Simulation summary

With DFT-r2SCAN, we obtain for Y6C2NO3 [C2/m] (at 6 GPa) a calculated band gap of 0.0 eV. Calculations on Zn3Hg2MgTe6 [P3m1] (uniaxial [0001] strain of -1.2%) with DFT-HSE06 yield a lowest zone-centre optic mode frequency (negative when imaginary) of 17.79 cm-1. With DFT-PBEsol, we obtain for ordered Sc0.5Al0.5N [R-3m] a static relative permittivity of 31. Calculations on La2Ni2Al [Immm] with PBEsol+DMFT yield a calculated band gap of 0.0 eV. With DSH, we obtain for anti-Ruddlesden–Popper Bi2Ca4O (shear strain of +1.5% between the [100] and [001] directions) a calculated band gap of 1.7 eV. With DFT-r2SCAN, we obtain for SnRh2Ba [R-3m] a cell volume per atom of 25 A^3/atom. Calculations on lanthanum scandate [P2_1/m] with HSE12s yield a calculated E_g (direct) of 5.595 eV. When LaScO3 (Pnma) is measured, the band gap is 6.0 eV (onset of optical conductivity). With DFT-r2SCAN, we obtain for Al2PtRu [P4/mmm] an E_form of -1.0 eV per atom.